First-principles data

ScTaIr2Sb2 (Pmn21); PBEsol; average volume per atom: 20.0 A^3/atom
Hf8VMo (P21/m, No. 11), 2 + 2 superlattice; r²SCAN; calculated bandgap: 0.00 eV
Ag2CuNi (Cmm2), 2 + 2 superlattice; EAM (force field); bulk elastic modulus: 114 GPa
ordered SrSbO2Br0.5Cl0.5 (Pm, No. 6), 1 + 1 superlattice; HSE06; hole conductivity effective mass (directional harmonic mean): 1.173 m_e
Zr8Cu2AsP (P4/m), 2 + 2 superlattice; PBEsol; average volume per atom: 18.5 A^3/atom
Nb5Mn (Cmmm, No. 65); r²SCAN; DOS within ~0.4 eV of E_F: 0.993 states/eV per atom
GeSnC (I41md, No. 109); MS-B86bl (remark: doubtful: it includes the strain energy of another functional's geometry); ΔE_f: 0.78 eV per atom
ErPdAsP (P4/nmm, No. 129); r²SCAN; magnetic moment per atom: 0.65 μB per atom
PtTeS (P3m1); r2SCAN+D3(BJ); DOS within ~0.4 eV of E_F: 0.271 states/eV per atom
Mn2SSe2, nanosheet, two layers, turned 180°, Se over S; HSE06; calculated bandgap: 0.00 eV
cobalt monosilicide (Pmmn, No. 59); HSE06; DOS within ~0.4 eV of E_F: 0.190 states/eV per atom; DOS spin polarization near E_F: -22.65 %; largest on-site spin moment: 0.904 Bohr magnetons
MnWP2 (P63/mmc, No. 194); PET-OMat-S (machine-learned potential); Hill-averaged shear modulus G_H: 112.3 GPa; Hill-averaged Young's modulus: 274.9 GPa; elastic tensor component C11: 241.7 GPa; elastic tensor component C12: 77.26 GPa; elastic tensor component C13: 137.4 GPa; elastic tensor component C33: 377.6 GPa
ordered TiMg0.5Zn0.5Ga (P-6m2, No. 187), 1 + 1 superlattice; HSE06; bulk elastic modulus: 102 GPa
Zr2V3W (R-3m, No. 166); LDA; calculated bandgap: 0.00 eV
lead diselenide (Pnnm, No. 58); QSGW; median photon energy of the optical transitions: 4.427 eV
fct CoPt; PET-OMat-S (machine-learned potential); average volume per atom: 13.4 A^3/atom; vs expt.: volume 13.34 Å³/atom (diffraction)
SmScAs2 (R-3m); PBEsol+SOC; DOS within ~0.4 eV of E_F: 1.950 states/eV per atom; largest on-site spin moment: 5.207 Bohr magnetons; maximum magnitude of the site-projected orbital moment: 2.196 Bohr magnetons
vanadium ditelluride (P-3m1, No. 164); LDA+SOC; magnetic moment per atom: 0.32 μB per atom
silver indium diselenide (R3m, No. 160); r²SCAN; a-axis length: 4.336 Å; cell parameter along the c axis: 20.86 Å; crystal density: 5.582 g/cm^3; avg. NN distance r_NN: 2.582 Å; average distance d_avg from Se to the 4 nearest atoms: 2.648 Å; vs expt.: AgInSe2 (chalcopyrite, I-42d): density 5.8 g/cm³
In4AlBP2Bi4 (C222, No. 21), 1 + 1 superlattice; r²SCAN; ΔE_f: 0.07 eV per atom
AlB2-type LuB2 (P6/mmm); PBEsol; elastic tensor component C33: 357.6 GPa; elastic tensor component C44: 189.3 GPa; Poisson's ratio (Voigt–Reuss–Hill average): 0.129; v_L (polycrystal): 6.585 km s⁻¹; isotropic aggregate V_S: 4.298 km s⁻¹; θ_D from elastic constants: 633.3 K
HfSnTe4 (P3m1, No. 156), 1 + 1 superlattice; MACE-MPA-0 (machine-learned potential) (remark: doubtful: it relaxed to a cell whose proportions differ from the given one's by over 8%); bulk elastic modulus: 14 GPa
ordered AlGaSe1.5S0.5Te (Cm, No. 8), 1 + 1 superlattice; HSE06; calculated bandgap: 2.55 eV
Sc2SbS (R-3m, No. 166); vdW-DF2; DOS within ~0.4 eV of E_F: 0.500 states/eV per atom